| formula | symmetry | functional | remark | result | measured |
|---|---|---|---|---|---|
| Ni | Fm-3m | LDA | - | Debye temperature (elastic) 526.2 K | Debye temperature = 477 K (compiled low-temperature limit) |
| SrAl2ZrO6 | I-42m | rigid-ion Morse (force field) | without LO-TO splitting | highest-frequency Γ mode without LO–TO splitting 886 cm⁻¹ | - |